compound & symmetry & system & method & theoretical minimum direct band gap [eV] & lab value \\
\hline
ordered Zr0.5Ti0.5O2 & C2/m, monoclinic & +0.75% biaxial strain in the (010) plane & HSE03 & 4.868 & unstrained Zr0.5Ti0.5O2 (alloy, Pbcn): band gap = 3.65 eV (diffuse reflectance at room temperature) \\